First-principles data

r2SCAN+rVV10 predicts that monoclinic tritin tetroxide (space group P21/c, monoclinic) has a length of lattice vector a of 8.145 angstrom, a lattice constant b of 4.843 angstrom, a cell length c of 5.750 angstrom, a ρ_calc of 6.173 g cm⁻³, an average nearest-neighbor distance ⟨dNN⟩ of 2.065 angstrom and an interaxial angle β in the conventional cell of 94.88 degrees.
DFT (r2SCAN) gives tetragonal Pd2BaSi2 (space group P4/nmm, tetragonal) a heat of formation of -0.7 eV/atom.
hybrid DFT (HSE06) gives trigonal Pb3Al2La2Ge (space group P3m1, trigonal) a density of electronic states g(E) within roughly 0.2 eV on either side of the Fermi level of 0.422 states/eV per atom.
mTASK predicts that Pb4SSe2Te (space group Cccm) (remark: doubtful) has a hole effective mass (harmonic mean over directions) of 0.142 m_e.
hybrid DFT (HSE06) predicts that tetragonal CuAg (space group P4/mmm, tetragonal) (remark: doubtful: it includes the strain energy of another functional's geometry) has a heat of formation of 0.1 eV/atom.
HSE06+D3(BJ) predicts that trigonal Sn3S4Te2 (space group P3m1, trigonal) (remark: doubtful: it includes the strain energy of another functional's geometry) has a heat of formation of -0.4 eV/atom.
DFT (r2SCAN) predicts that tetragonal ordered ScRh2Ga0.5Al0.5 (space group P4/mmm, tetragonal) has a ρ_calc of 8.403 g cm⁻³, an average nearest-neighbor distance ⟨dNN⟩ of 2.674 angstrom, a length of lattice vector a of 4.372 angstrom, a cell length c of 6.186 angstrom and an average distance from the Ga site to its 14 nearest neighbors of 2.859 angstrom.
OFR2 gives trigonal ordered In0.25Al0.75As0.5P0.5 (space group P3m1, trigonal) (uniaxial strain ∥ [11-20]: -1.5%) a hole effective mass (harmonic mean over directions) of 0.341 m_e, an E(ε) − E(0) of 1.854 meV atom⁻¹ and an axial stress under uniaxial loading (tensile positive) of -1.666 GPa.
rev-vdW-DF2 gives tetragonal GaPu3 (space group P4mm, tetragonal) a density of electronic states g(E) within roughly 0.4 eV on either side of the Fermi level of 2.483 states/eV per atom and a highest spin magnetic moment among all atomic sites of 3.898 μ_B.
DFT (PBEsol) predicts that orthorhombic CoIr2Fe (space group Pmmn, orthorhombic) (+1% equibiaxial strain in (001)) has a density of electronic states g(E) within roughly 0.2 eV on either side of the Fermi level of 1.251 states/eV per atom, a spin polarization near the Fermi level of 25.83 %, a highest spin magnetic moment among all atomic sites of 1.987 μ_B, an E(ε) − E(0) of 4.174 meV atom⁻¹ and a ⟨σ∥⟩ (tension positive) of 5.541 GPa.
DFT (r2SCAN) predicts that tetragonal RhIrCr2Zr4 (space group P4/mmm, tetragonal) has a magnetic moment per atom of 0.3 μ_B/atom.
DFT (PBEsol) gives MgBeZn2Se4 (space group I-42m) a ρ_calc of 4.582 g cm⁻³, an average nearest-neighbor distance ⟨dNN⟩ of 2.330 angstrom, a length of lattice vector a of 5.641 angstrom, a cell length c of 10.93 angstrom and a mean first-shell distance ⟨R⟩ for the Se site of 2.237 angstrom.
r2SCAN+D3(BJ)-ATM predicts that tetragonal ordered Sr2Zn0.5Cd0.5Si2OS6 (space group P-4, tetragonal) (uniaxially strained by +3% along [100], zero transverse strain) has a hole effective mass (harmonic mean over directions) of 1.513 m_e, an E(ε) − E(0) of 5.296 meV atom⁻¹ and an axial stress under uniaxial loading (tensile positive) of 2.451 GPa.
hybrid DFT (HSE06) predicts that hexagonal FeY6As2 (space group P-62m, hexagonal) has a theoretical energy band gap of 0.0 eV.
hybrid DFT (HSE06) gives cubic Ba2BiTaO6 (space group Fm-3m) a theoretical energy band gap of 3.7 eV. In the lab, Ba2BiTaO6 (R-3) shows a band gap of 3.2 eV (film, 40 nm, optical absorption).
DFT (PBEsol) predicts that trigonal ordered TaW0.5Mo0.5N2 (space group P3m1, trigonal) has a volume of 10 Å^3/atom.